Calculated properties

We ran r²SCAN on W substituting for Sn in kesterite Cu2ZnSnSe4 [I-4] (1 in 5) and found that its unit-cell parameter a is 5.678 Å, its lattice parameter c is 11.35 Å, its average of the 4 shortest interatomic distances from the doping site is 2.440 Å and its relative variation of the volume per atom is -0.976 %.

We ran r²SCAN on CrMoV₂ [No. 225] and found that its unit-cell parameter a is 5.963 Å, its D_calc is 7.826 g cm⁻³, its mean nearest-neighbor separation is 2.582 Å and its shortest interatomic distance is 2.582 Å.

When Ni₄Re [No. 87] is calculated with r²SCAN, the unit-cell parameter a is 5.618 Å, the lattice parameter c is 3.535 Å, the D_calc is 12.53 g cm⁻³, the mean nearest-neighbor separation is 2.490 Å and the Re–neighbour distance averaged over the 12 closest atoms is 2.503 Å.

When the Re_Ru defect in RuLaCa₂O₆ [No. 148] (1 in 4) is calculated with r²SCAN (remark: doubtful), the unit-cell parameter a is 5.925 Å, the lattice parameter c is 13.91 Å, the average of the 6 shortest interatomic distances from the doping site is 1.941 Å and the relative variation of the volume per atom is 0.215 %.

We ran HSE on Al3B2As5 [Imm2] and found that its unit-cell parameter a is 3.715 Å, its cell parameter along the b axis is 18.69 Å, its lattice parameter c is 5.436 Å, its D_calc is 4.200 g cm⁻³, its mean nearest-neighbor separation is 2.208 Å and its shortest interatomic distance is 2.090 Å.

When NiRe2O8 [P-3m1] is calculated with r²SCAN+rVV10, the unit-cell parameter a is 5.643 Å, the lattice parameter c is 5.979 Å, the D_calc is 5.631 g cm⁻³, the mean nearest-neighbor separation is 1.747 Å and the average layer-to-layer distance is 5.979 Å. Experiment gives it a = 5.672 Å (single crystal, 295 K, single-crystal X-ray diffraction).

We ran r²SCAN+D3(BJ) on MoWZr₂S₈ [No. 25] and found that its unit-cell parameter a is 3.330 Å, its cell parameter along the b axis is 12.23 Å and its lattice parameter c is 5.896 Å.

When Sr2CaWN4 [Pmn21] is calculated with r²SCAN, the unit-cell parameter a is 7.670 Å, the cell parameter along the b axis is 6.861 Å and the lattice parameter c is 5.638 Å.

We ran r²SCAN on InPd₄Pt₂ [No. 12] and found that its unit-cell parameter a is 8.720 Å, its cell parameter along the b axis is 3.964 Å, its lattice parameter c is 6.381 Å, its D_calc is 14.19 g cm⁻³, its mean nearest-neighbor separation is 2.768 Å and its angle β between the conventional lattice vectors a and c is 99.16 °.

When the Cd_Mn defect in FeMnBaAs₂ [No. 119] (1 in 5) is calculated with r²SCAN, the unit-cell parameter a is 4.143 Å, the lattice parameter c is 13.30 Å, the average of the 4 shortest interatomic distances from the doping site is 2.651 Å and the relative variation of the volume per atom is 2.438 %.

When In₃TeSeS [No. 156] is calculated with r²SCAN+D3(BJ), the unit-cell parameter a is 4.074 Å and the lattice parameter c is 25.39 Å.

When As substituting for Ge (site 1 of 3) in La2Pt3HfGe4 [C222] (1 in 12) is calculated with r²SCAN, the unit-cell parameter a is 6.125 Å, the cell parameter along the b axis is 6.128 Å, the lattice parameter c is 10.80 Å, the average of the 4 shortest interatomic distances from the doping site is 2.515 Å and the relative variation of the volume per atom is 0.169 %.

When the C_As defect in Ba₂CdAsBi [No. 36] (1 in 6) is calculated with r²SCAN, the unit-cell parameter a is 4.651 Å, the cell parameter along the b axis is 17.82 Å, the lattice parameter c is 8.586 Å, the average of the 2 shortest interatomic distances from the doping site is 2.370 Å and the relative variation of the volume per atom is -2.311 %.

When the Si_C defect in rhombohedral Ni₃C (1 in 8) is calculated with r²SCAN, the unit-cell parameter a is 4.602 Å, the lattice parameter c is 12.99 Å, the average of the 6 shortest interatomic distances from the doping site is 2.135 Å and the relative variation of the volume per atom is 3.583 %.

When the Co_Ir defect (next to 2 In and 10 Ir) in InIr₈ [No. 139] (1 in 24) is calculated with r²SCAN, the unit-cell parameter a is 8.264 Å, the lattice parameter c is 3.884 Å, the average of the 12 shortest interatomic distances from the doping site is 2.744 Å and the relative variation of the volume per atom is -0.523 %.

We ran r²SCAN on Cd3ZnS2Te2 [Pm] and found that its unit-cell parameter a is 6.103 Å, its cell parameter along the b axis is 4.318 Å and its lattice parameter c is 8.602 Å.